Simulation summary

CBrN (P4/nmm), at 1.5 GPa
functional: HSE06+D3
lowest zone-center optical phonon frequency (negative if imaginary): 67.47 cm⁻¹

rhombohedral ordered Sn0.4Ge0.6Te (R-3m, #166)
functional: PET-OMat-S (machine-learned potential)
heat of formation: -0.16 eV/atom

C6H16Ga2Cl4N2 (P-1)
functional: PET-OMAD-S+D3(BJ) (machine-learned potential)
mean atomic volume: 10.8 A^3/atom

T′-La438, at 2 GPa
functional: r2SCAN meta-GGA
cell length a: 3.920 Å
unit-cell edge length c: 26.09 Å
ρ: 7.124 g/cm³
mean distance to the closest neighbouring atom: 2.136 Å
shortest center-to-vertex distance in the Ni coordination polyhedron: 1.960 Å
maximum first-shell Ni–neighbour separation r_max: 1.960 Å
observed: La4Ni3O8 (I4/mmm) at ambient pressure: a = 3.963, c = 26.037 Å (15 K, neutron powder diffraction)

tetragonal MnCu2Zn (P4/mmm, #123), -0.5% biaxial strain in the (001) plane
functional: DFT (PBEsol)
perpendicular strain ε_⊥ along the (001) normal: 0.762 %

monoclinic NiC2N2SeS (Cm, #8), spins parallel
functional: r2SCAN+rVV10
mean atomic volume: 16.4 A^3/atom

cubic gallium bismuthide (GaBi) (Pm-3m, #221)
functional: DFT (PBEsol)
mean atomic volume: 24.6 A^3/atom

cubic Mn8N (Fm-3m, #225)
functional: vdW-DF-cx
remark: doubtful
calculated band gap E_g: 0.00 eV

trigonal ordered Mg0.5Cd0.5S0.875Se0.125 (P3m1, #156)
functional: HSE06 hybrid DFT
ρ: 3.597 g/cm³
mean distance to the closest neighbouring atom: 2.490 Å
cell length a: 4.114 Å
unit-cell edge length c: 26.78 Å
mean Cd-site bond distance (CN = 4): 2.541 Å

AlAg2Cu5 (C2/m)
functional: PET-OMat-S (machine-learned potential)
heat of formation: 0.00 eV/atom

orthorhombic Ni5Cu2Au2 (Immm, #71), +2% biaxial strain in the (001) plane
functional: DFT (PBEsol)
density of states within about 0.2 eV of the Fermi energy: 1.406 states/eV per atom
spin polarisation near the Fermi level: -61.92 %
largest atomic spin magnetic moment: 0.366 μB
avg. in-plane stress (+ = tension): 6.117 GPa

tetragonal MnRh2Pb4 (P4/mmm, #123)
functional: r2SCAN meta-GGA
remark: not the ground state
ρ: 11.82 g/cm³
mean distance to the closest neighbouring atom: 2.902 Å
cell length a: 4.700 Å
unit-cell edge length c: 6.926 Å
mean Pb-site bond distance (CN = 12): 3.152 Å